DFT results

| compound | space group | experimental value | theory | volume [Å³/atom] |
|---|---|---|---|---|
| AlGa2InN6Y2 | P1, no. 1 | - | PET-OMAD-S (machine-learned potential) | 13.6 |
| carbon (C) | R-3m, no. 166 | C (Fd-3m): volume 5.67 Å³/atom (323 K, diffraction) | r²SCAN+rVV10 | 8.9 |